crystal & space group & system & experiment & method & remark & computed smallest direct gap [eV] \\
\hline
Y2O3 & R-3c & - & Y2O3 (Ia-3): band gap = 5.5 eV & HSE & - & 6.221 \\
MgZnO2 & P3m1 & - & MgZnO2 (alloy, P63mc): band gap = 4.5 eV (film) & WC & - & 1.635 \\
Cs₂CuNbSe₄ & Fddd & at 1 GPa & - & HSEsol & - & 2.859 \\
Li₂MgZrO₄ & I-4m2 & - & - & GGA-PBEsol & - & 3.276 \\
Pb2AsTaO6 & Amm2 & +2% uniaxial strain along [001], other dimensions held & - & GGA-PBEsol & - & 1.583 \\
SbAl₂PAs₂ & Cm & - & - & PW91 & doubtful: the gap is so narrow that the bands may be crossed or inverted & 0.820 \\
K₂NiF₆ & Fm-3m & - & - & HSE & - & 4.160 \\
AlN & F-43m & - & AlN (F-43m): smallest direct gap = 5.93 eV (film, spectroscopic ellipsometry) & B3LYP & - & 5.970 \\
Ba₃SnO₄ & - & two-dimensional structure & - & HSE & - & 2.321 \\
GeSiO₄ & Cmmm & +1.5% uniaxial strain along [100], other dimensions held & - & vdW-DF-C09 & - & 2.337 \\
LiCa3MgB3N6 & R-3m & +3.6% biaxial strain in the (0001) plane, other dimensions held & - & HSE & - & 3.507 \\
vacancy-ordered double perovskite Rb₂SnBr₆ & - & -1.5% biaxial strain in the (001) plane & - & HSE06@PBE & - & 2.185 \\
Li₂NbBiO₆ & R3 & - & - & HSE06@PBE & - & 3.026 \\
LiBaBi & P-62m & -1% uniaxial strain along [0001] & - & r2SCAN+D3(BJ) & - & 0.869 \\
Ge₃Si₃N₈ & Imm2 & - & - & GGA-PBE & - & 2.103 \\
Li2TaNbO6 & R-3 & +1.5% shear strain between [11-20] and [1-100] & - & HSE06@PBE & - & 4.824 \\
WMo3Te8 & Pmm2 & -1% uniaxial strain along [100] & - & rev-vdW-DF2 & - & 0.782 \\
PbTiO₄ & Cmmm & on the lattice of PbGeO4 & - & HSE & - & 2.663 \\
bismuthinite (Bi₂S₃) & Pnma & +2.4% biaxial strain in the (001) plane, other dimensions held & Bi2S3 (Pnma): smallest direct gap = 1.7 eV (electrodeposited film) & HSE & - & 2.032 \\
Ba₃BPO₃ & P6₃/mmc & +1% biaxial strain in the (0001) plane & - & GGA-PBE & - & 1.771 \\
Na2Bi2SO3 & Imm2 & - & - & PBE+D3(BJ) & - & 1.613 \\
BiSbSeTe₂ & - & two-dimensional structure, on the lattice of InSbSeTe2 & - & HSE03 & - & 1.362 \\
WSSe & P-3m1 & - & WSSe (alloy, P63/mmc): optical gap = 1.77 eV (1 layer, micro-photoluminescence peak) & GW (G₀W₀@PBE) & - & 2.178 \\
LuScO₃ & P3m1 & - & - & PBE0 & - & 6.185 \\
rocksalt YN & Fm-3m & - & smallest direct gap = 1.45 eV (powder, optical absorption edge) & B3PW91 & - & 1.825 \\
Na2NbNO6 & R32 & at 7.5 GPa & - & HSE06@PBE & - & 3.654 \\
rocksalt CsCl & - & - & CsCl (CsCl type, Pm-3m): band gap = 8.3 eV (mostly low-temperature values) & GW (G₀W₀@PBE) & - & 7.687 \\
BaSnZr₂O₆ & Cmcm & - & - & HSE06@PBE & - & 3.996 \\
Na₂TaNbO₆ & Fm-3m & - & - & GW (G₀W₀@PBE) & - & 2.858 \\
Ba₂SI₂ & Ibam & -1.5% uniaxial strain along [010] & - & HSE06@PBE & - & 3.761 \\
tetragonal BaTiO₃ & P4mm & - & smallest direct gap = 3.05 eV (298 K, optical absorption) & GGA-PBEsol & - & 2.127 \\
Cd₃SeTe₂ & Imm2 & - & - & HSEsol & - & 1.222 \\